Simulation summary

With HSE, we obtain for F6NiSn2 (P-3) (spin-polarized, FM) a computed E_gap of 4.6 eV.
With PBEsol+D3(BJ)-ATM, we obtain for Br6GeSr (Fm-3m) a computed E_gap of 0.3 eV.
With HISS, we obtain for CH6BF4N3 (R3m) (at 1 gigapascals) a computed E_gap of 8.2 eV. Experiment gives CH6BF4N3 (R3m) at ambient pressure an optical gap of 6.42 eV (UV transmission cut-off edge).
With GGA-PBEsol, we obtain for VWRu2Ni4Si10 (C2) a computed E_gap of 0.0 eV.
With LDA, we obtain for Al3Ru (P63/mmc) (under biaxial strain of -2% in the (11-20) plane) a computed E_gap of 0.0 eV.
With TM, we obtain for Co2FeGe (P4/mmm) (under biaxial strain of +0.8% in the (001) plane) a computed E_gap of 0.0 eV.
Calculations on Ni8CuAu3 (P-6m2) with GGA-PBEsol yield a computed E_gap of 0.0 eV.
With r²SCAN, we obtain for TaNbCo4Mo2 (P-4m2) (+1.5% biaxial strain in the (001) plane, other dimensions held) a computed E_gap of 0.0 eV.